Computed values

[GGA-PBEsol] AgCuPdSn (R3m), on the lattice of AgCuNiSn: electronic density of states near the Fermi level (within about 0.2 eV) = 0.308 states/eV per atom
[RPBE+D3] Cl₆PbSi (C2), -1.2% [100] uniaxial strain: CBM effective mass = 1.83 m_e
[DFT-LDA] GaInO₃ (R3c): direction-averaged hole mass mh (harmonic mean) = 1.523 m_e
[r²SCAN+rVV10] Mg6HgSn (P4/mmm): electronic density of states near the Fermi level (within about 0.2 eV) = 0.381 states/eV per atom
[r²SCAN] SnWO5 (Pmc21), -2% uniaxial strain along [001]: energy relative to the unstrained structure = 0.735 meV/atom, uniaxial stress (tension positive) = -0.749 GPa
[GW (G0W0@LDA)] cubic O₃SrTi, -1% [001] uniaxial strain: theoretical electronic band gap = 3.4 eV; vs experiment: unstrained O3SrTi (Pm-3m): band gap = 3.2 eV (bulk)
[LDA (VWN)] ZrN (P63/mmc) (remark: doubtful): average Fermi velocity = 4.638 10⁵ m/s
[GGA-PBE] beta-SiZr, (010)-plane biaxial strain: -2.25%, cell clamped out of plane: average nearest-neighbor distance ⟨dNN⟩ = 2.553 Å, minimum first-shell coordination distance d_min of Zr = 2.693 Å, maximum first-shell bond length around zirconium = 2.900 Å
[GGA-PBE] Fe₃GaGeMn₃ (P4mm), +0.75% equibiaxial strain in (001): lattice parameter along the a axis = 3.653 Å, unit cell dimension c = 7.298 Å, density = 8.096 g cm⁻³, average nearest-neighbor distance ⟨dNN⟩ = 2.571 Å, minimum first-shell coordination distance d_min of Mn = 2.577 Å, maximum first-shell bond length around manganese = 2.596 Å
[PBE+D3(BJ)] ordered In₀.₅Al₀.₂₅Ga₀.₂₅Se₀.₅Te₀.₅, two-dimensional (2D) nanosheet (remark: doubtful): valence band maximum below the vacuum level = 5.6 eV
[rigid-ion Morse (force field)] ScAlO3 (R-3c), at 10 GPa: atomic volume = 9 Å³ per atom; vs experiment: ScAlO3 (Pnma) at ambient pressure: volume = 9.30 Å³/atom (293 K, diffraction)
[GGA-PBE] ordered CdGe₀.₅Si₀.₅O₃ (R3) (remark: doubtful): direction-averaged hole mass mh (harmonic mean) = 2.277 m_e
[r²SCAN] BiFe₂LaO₆ (R3), +0.8% equibiaxial strain in (0001): net magnetic moment μ = 1.0 μ_B/atom
[GGA-PBEsol] CMnNa₃O₇P (P2₁/m), +1.6% [010] uniaxial strain: lattice parameter along the a axis = 5.133 Å, b = 6.845 Å, unit cell dimension c = 8.939 Å, density = 2.949 g cm⁻³, average nearest-neighbor distance ⟨dNN⟩ = 1.696 Å, minimum first-shell coordination distance d_min of Mn = 2.063 Å; vs experiment: CMnNa3O7P (P21/m): a = 8.99, b = 6.74, c = 5.16 Å (synchrotron powder XRD, on the paper's own axes); unstrained CMnNa3O7P (sidorenkite, P21/m): density = 2.9 g/cm³
[LAK] CuO (P4₂/mmc): electronic density of states near the Fermi level (within about 0.2 eV) = 0.540 states/eV per atom, average Fermi velocity = 3.020 10⁵ m/s
[revPBE] CdNiPb₈ (C222): atomic volume = 31 Å³ per atom
[r²SCAN] B₂Co₃Hf₂Pt₃ (P4mm), in the unit cell of Hf₂Rh₃Pt₃B₂: largest local magnetic moment (spin contribution) = 1.458 μ_B
[PBE+D3(BJ)] ordered In₀.₅Ga₀.₅Se (P6₃mc), -1.5% equibiaxial strain in (0001): energy relative to the unstrained structure = 3.869 meV/atom, average of the two in-plane principal stresses (tension taken as positive) = -1.466 GPa
[GFN1-xTB (tight binding)] ordered Si₂.₅Ge₀.₅N₄ (Cc), [001], [010] shear strain component = +2.25%: direction-averaged hole mass mh (harmonic mean) = 2.433 m_e, energy relative to the unstrained structure = 1.504 meV/atom, shear stress τ = 1.841 GPa
[MACE-MPA-0 (machine-learned potential)] RuPt (P4/mmm): atomic volume = 15 Å³ per atom
[GGA-PBE] WC (P63/mmc): lowest ω_opt(Γ) (< 0 if imaginary) = 159.8 cm-1
[r²SCAN+rVV10] ordered HfS₀.₅Se₁.₅ (P3m1): direction-averaged hole mass mh (harmonic mean) = 0.271 m_e
[GGA-PBE] Al₃Cu₃MoNb (Pm), [100], [010] shear strain component = +4.5%: electronic density of states near the Fermi level (within about 0.4 eV) = 0.559 states/eV per atom, energy relative to the unstrained structure = 10.27 meV/atom, shear stress τ = 5.029 GPa
[BLYP] ordered Cd₀.₅Zn₀.₅S (P3m1): lowest ω_opt(Γ) (< 0 if imaginary) = 50.19 cm-1